First-principles data

## RbCdIrI4Cl2 (No. 5)
PET-MAD-S 1.6 (machine-learned potential) results
VRH shear modulus G: 5.61 GPa
VRH Young's modulus: 14.99 GPa
frequency of the highest optical mode at Γ in the computed cell: 304.8 cm-1
Poisson's ratio (Voigt–Reuss–Hill average): 0.336
longitudinal wave speed cL in a polycrystal: 2.177 km/s
transverse sound velocity vt of the polycrystalline aggregate: 1.082 km/s

## Ba3Lu4O9 (No. 155), +1% biaxial strain in the (0001) plane
PBEsol results
calculated bandgap: 3.11 eV
expt.: unstrained Ba3Lu4O9 (R3): band gap = 5.64 eV (powder, diffuse reflectance)

## TiRhGe (No. 194)
r2SCAN+D3(BJ) results
formation energy per atom: -0.81 eV per atom

## TaW2S4 (C2/m)
HSE06 results
B0: 153 GPa